DFT results

Q: What does r²SCAN give for Bi₅Ir₂O₁₂ (space group C2/m, monoclinic)?
A: The net magnetization is 0.0 Bohr magnetons per atom.

Task: estimate the r²SCAN result for SrAgSF (space group P4/nmm, tetragonal).
Answer: K_0 65 GPa

Q: What does r2SCAN+rVV10 give for the (210) surface of pyrite-type PdAs₂?
A: The surface energy per unit area is 1.4 J/m^2.

Task: estimate the r²SCAN result for the (40-1) surface of Sc₄SiN₃ (space group C2/m, monoclinic).
Answer: surface energy per unit area 1.2 J/m^2

Q: What does r²SCAN give for FeCo8 (space group I4/mmm)?
A: The volume is 11 A^3/atom.

Task: estimate the HSE result for C₁₃H₉N₅Cl₂ (space group P-1, triclinic).
Answer: theoretical VBM–CBM gap 4.2 eV

Q: What does r²SCAN give for wollastonite (CaSiO₃) (space group P-1, triclinic)?
A: The K_0 is 103 GPa.
As measured, CaSiO3 (perovskite, Pm-3m) has a bulk modulus of 236 GPa (X-ray diffraction compression).

Q: What does r2SCAN with spin-orbit coupling, self-consistent give for Ti₃V₂Ge₃ (space group P6₃/mcm, hexagonal)?
A: The self-consistent r2SCAN magnetocrystalline anisotropy constant K is -0.293 MJ/m³ and the MAE per magnetic atom (r2SCAN, self-consistent) is -0.111 meV.

Task: estimate the the RPA on the volume (on r2SCAN's orbitals) result for Ru₄Ir₅ (space group I4/mmm, tetragonal).
Answer: RPA equilibrium volume 13.99 A^3/atom

Task: estimate the r²SCAN result for InAl3N4 (space group Cm).
Answer: volumetric mass density 4.50 g/cm3, decomposition energy (negative if stable) 85 meV atom⁻¹ and atomisation energy per atom 5.20 eV per atom

Q: What does r2SCAN+rVV10 give for Li₂MgH₄ (space group P4₁22, tetragonal)?
A: The volume is 10 A^3/atom.

Q: What does HSE give for CrTaO₄ (space group I4₁md, tetragonal) (remark: the magnetic order is undecided)?
A: The net magnetization is 0.0 Bohr magnetons per atom.

Q: What does AFQMC on the volume (with the RPA's size correction) give for SrZn2N2 (space group P-3m1)?
A: The bulk modulus K calculated with AFQMC is 120.5 GPa, the V_0 (AFQMC) is 13.50 A^3/atom and the auxiliary-field quantum Monte Carlo correction to the volume is 0.6 %.

Q: What does r²SCAN give for ScMn₆Ge₆ (space group P6/mmm, hexagonal)?
A: The net magnetization is 0.0 Bohr magnetons per atom.

Task: estimate the r²SCAN result for Mg2RuO4 (space group P4122).
Answer: shear modulus μ 67 GPa and Young modulus 177 GPa

Task: estimate the r²SCAN result for GaAl₂N₃ (space group Cm, monoclinic).
Answer: net magnetization 0.0 Bohr magnetons per atom

Task: estimate the r²SCAN result for the (201) surface of Hf₃S₄ (space group Cmmm, orthorhombic).
Answer: vacuum work function 3.5 eV

Q: What does r²SCAN give for the (111) surface of YTh₂Si₂ (space group P4/mbm, tetragonal)?
A: The surface energy per unit area is 1.4 J/m^2.

Task: estimate the r²SCAN result for the (15-1) surface of Ge5Si11 (space group P1) (remark: may be polar).
Answer: surface energy per unit area 1.6 J/m^2

Task: estimate the r2SCAN+rVV10 result for (HI)(I2) (space group P-1).
Answer: theoretical VBM–CBM gap 1.1 eV

Task: estimate the r²SCAN result for La2Cu2Pb (space group Cmmm).
Answer: volume 25 A^3/atom

Q: What does r2SCAN+rVV10 give for the (30-1) surface of Bi2(SeO3)2(SeO4) (space group C2/c)?
A: The surface energy per unit area is 0.5 J/m^2.

Task: estimate the r²SCAN result for VMn₃P₄ (space group Pm, monoclinic).
Answer: largest atomic magnetic moment 2.73 Bohr magnetons, magnetisation μ_0M 0.00 T, absolute DOS spin polarization at E_F 0.00 % and energy gain of the FM state over the most stable alternative spin configuration -34 meV per magnetic atom

Task: estimate the r²SCAN result for Ba₈V₇O₂₂ (space group R-3m, rhombohedral).
Answer: volume 15 A^3/atom
Experimentally, Ba8V7O22 (R-3m) has a volume of 14.90 Å³/atom (diffraction).

Q: What does AMSET (on r2SCAN+U's bands) give for rutile TiO₂ (space group P4₂/mnm, tetragonal) (light: sun, lifetime: 1, gap: HSE06, bands: semilocal)?
A: The μ_e in the photovoltaic cell is 70.8 cm2/V·s and the μ_h in the photovoltaic cell is 38.8 cm2/V·s.

Q: What does r²SCAN give for Ti₂Mn₄Al₃ (space group P-3m1, trigonal)?
A: The energy gain ΔE of the spin-spiral (SS) state vs. the lowest collinear state is 0.0 meV per magnetic atom, the share of the cost of twisting the spins removed by exchange frustration is 5 %, the spin-spiral turn angle between the closest neighbors that turn, measured from collinear alignment is 0.00 ° and the spin-spiral rotation angle per unit length is 0 ° per nm.

Q: What does r²SCAN give for ScWN3 (space group R3c) (remark: the crystal is unstable)?
A: The energy release (−ΔE) on reactive uptake of O₂ is 7.36 eV per molecule.

Task: estimate the r²SCAN result for the (010) surface of La2Rh2Sn (space group C2/c).
Answer: surface energy per unit area 0.9 J/m^2

Task: estimate the r²SCAN result for the (103) surface of Fe2Ir (space group I4/mmm).
Answer: vacuum work function 5.0 eV

Task: estimate the r²SCAN result for Zr₆Co₂₃ (space group Fm-3m, cubic).
Answer: ΔE_f -0.2 eV per atom

Q: What does HSE give for Ti₂VO₄ (space group Cc, monoclinic)?
A: The largest atomic magnetic moment is 2.14 Bohr magnetons, the magnetisation μ_0M is 0.00 T and the energy gain of the FM state over the most stable alternative spin configuration is -10 meV per magnetic atom.

Q: What does r²SCAN give for L10 MnGa (space group P4/mmm, tetragonal)?
A: The K_0 is 100 GPa.